Simulation summary

Within RPBE+D3, the (010) facet of Al2InAs3 in Imm2 (thickness t = 6.2 Å) is found to have a computed direct gap E_g,dir of 0.734 eV.

In experiments on InLiSe2 (Pna21), the band gap is 2.83 eV (298 K). orthorhombic InLiSe2 was studied in PBE0@PBE, where its computed direct gap E_g,dir equals 3.132 eV.

Within HSEsol, the (11-20) facet of ZnAlInO4 in R3m (thickness t = 8.2 Å) is found to have a computed direct gap E_g,dir of 3.128 eV.

Within GGA-PBE, the (100) facet of Co3LiNa2O6 in C2/m (thickness t = 6.3 Å) is found to have a computed direct gap E_g,dir of 0.347 eV.

In experiments on bulk Al2O3 (R-3c), the band gap is 9.0 eV. The (100) facet of theta-Al2O3 (thickness t = 11.6 Å) was studied in HSE06, where its computed direct gap E_g,dir equals 6.224 eV.

Within HSE06@PBE, the (100) facet of Ga6P5As in C2 (thickness t = 11.8 Å) is found to have a computed direct gap E_g,dir of 1.762 eV.

A (0001)-oriented film of SnCdO3 (around 15 Å in thickness, indices relative to the ordered structure's axes, outermost Cd exchanged for Zn) was studied in LDA, where its computed direct gap E_g,dir equals 1.618 eV.

Within PBE0@PBE, a sheet of Hf2ZrS6 in C2/m (2 layers) is found to have a computed direct gap E_g,dir of 2.849 eV.

GaInSe3 in R3m was studied in HSE06, where its computed direct gap E_g,dir equals 1.231 eV.

SiGe in Pmma was studied in HSEsol, where its computed direct gap E_g,dir equals 1.133 eV.

Measurements on bulk PbSe (rocksalt, Fm-3m) find a smallest direct gap of 0.29 eV (300 K, direct). The (001) facet of rock salt PbSe in Fm-3m (thickness t = 12.4 Å) was studied in GGA-PBE, where its computed direct gap E_g,dir equals 1.065 eV.

The (11-20) facet of CaSrF4 in R-3m (thickness t = 4.0 Å) was studied in HSE06@PBE, where its computed direct gap E_g,dir equals 7.908 eV.